crystal	space group	case	method	remark	result	experimental value
PbHgTe2	R-3m	-	MACE-MPA-0 (machine-learned potential)	-	second-order elastic constant C11 43.92 GPa; second-order elastic constant C12 44.63 GPa; second-order elastic constant C13 32.18 GPa; second-order elastic constant C33 55.76 GPa; second-order elastic constant C44 -4.98 GPa	-
cubic perovskite potassium cadmium fluoride	-	-	PBEsol+D3(BJ)	-	frequency of the lowest Γ-point optical mode (negative values denote imaginary frequencies) -32.39 cm^-1; ε∞ (isotropic average) 2.371; polarization-averaged long-wavelength refractive index 1.540; birefringence Δn (ne − no) 0.000	KCdF3 (Pnma): refractive index 1.46 (at 589 nm)
rhombohedral Cs3RbLi2In2I12	R3m, #160	-	rev-vdW-DF2	-	CBM effective mass 0.41 mₑ	-
rhombohedral InGaAl2P4	R3m, #160	ε_biax = +1.5% in the (10-10) plane	GFN1-xTB (tight binding)	-	mean atomic volume 23.2 Å3/atom	-
rhombohedral CoIr3Sn4	R3, #146	fixed CoNi3Sn4 cell	PBEsol	-	mean nearest-neighbour distance 2.620 Å; mean bond length between the Ir site and its 13 nearest neighbours 2.866 Å	-
tetragonal Sc3GaN4	P4/mmm, #123	+1.2% [100]/[001] shear strain	PBE0	-	calculated bandgap 1.95 eV	-
GeSe (germanium monoselenide)	-	freestanding sheet	LDA	-	E_vac − E_VBM 4.42 eV	-
rhombohedral AlH3 (aluminium hydride)	R-3c, #167	external pressure of 1.5 GPa	HSE06@PBE	-	calculated Eg (direct) 3.709 eV	AlH3 (R-3c) at ambient pressure: optical gap 3.72 eV (powder, UV-vis diffuse reflectance absorption edge)
rutile GeO2	P42/mnm	-2% biaxial strain in the (001) plane	PBE	-	out-of-plane strain normal to (001) 1.319 %	-
tetragonal Bi2ScAlO6	P4/mmm, #123	external pressure of 6 GPa	PBEsol	-	calculated bandgap 0.98 eV	-
monoclinic RuFeTe4	P2/m, #10	-	LDA	-	frequency of the lowest Γ-point optical mode (negative values denote imaginary frequencies) 108.6 cm^-1	-
orthorhombic GeSi3	Pmc21, #26	+6.75% [001]/[100] shear strain	MS2	-	strain-induced change in total energy 15.55 meV/atom; shearing stress 3.672 GPa	-
trigonal TlIn2P3	P3m1, #156	-	SevenNet-l3i5 (machine-learned potential)	without LO-TO splitting	highest phonon wavenumber at q = 0 (without LO–TO splitting) 327 cm^-1	-
tetragonal Mg4CBr4	I4/mmm, #139	external pressure of 6 GPa	PBE	-	mean atomic volume 18.4 Å3/atom	-
trigonal BaBeSe2	P3m1, #156	-	PBEsol	-	ρ_calc 4.410 g/cm3; mean nearest-neighbour distance 2.453 Å; length of lattice vector a 4.126 Å; c 7.770 Å; d_avg (Se site to first-shell neighbours) 2.396 Å	-
Pt3Ag	Pm-3m	on the lattice of Pt3Zn	PBEsol	-	average band velocity magnitude at EF 4.610 10⁵ m/s	-
cubic BaB6 (barium hexaboride)	Pm-3m, #221	+3% biaxial strain parallel to (111), zero out-of-plane strain	PET-OMat-S (machine-learned potential)	without LO-TO splitting	highest phonon wavenumber at q = 0 (without LO–TO splitting) 992 cm^-1	-
cubic WO3 (tungstic oxide)	Pm-3m, #221	ε_biax = -3% in the (110) plane	rSCAN	-	mean atomic volume 13.3 Å3/atom	unstrained WO3 (P21/c): volume 13.24 Å³/atom (diffraction)
Al2SeS	-	freestanding sheet	r2SCAN	-	E_vac − E_CBM 3.85 eV	-
siderite (FeCO3)	R-3c	+2.25% shear strain between [1-100] and [0001]	PBEsol	-	total magnetic moment per atom 0.80 μB per atom	-
rhombohedral Sb2STe2	R3m, #160	-	PBE+D3	-	mean atomic volume 29.7 Å3/atom	-
monoclinic Ge3Si3N8	Pm, #6	ε_biax = +1% in the (010) plane	PBEsol	-	avg. in-plane stress (+ = tension) 4.562 GPa	-
Ga2SeS	P-3m1	-	PBE+D3	-	calculated bandgap 1.10 eV	-
orthorhombic GaAlAs2	Pmc21, #26	-	LDA	-	mean atomic volume 22.3 Å3/atom	-